Computed values

CsCeCdSe3 (space group Cmcm) / vdW-DF2 / cell length a 4.561 angstrom / length of lattice vector b 16.251 angstrom / unit-cell parameter c 11.833 angstrom; vs measured: a = 4.388, b = 15.758, c = 11.424 Å (153 K, diffraction, on the paper's own axes)
δ-TaN (space group Fm-3m) / LDA / cell length a 4.348 angstrom; vs measured: a = 4.385 Å (NaCl type, prepared at high pressure)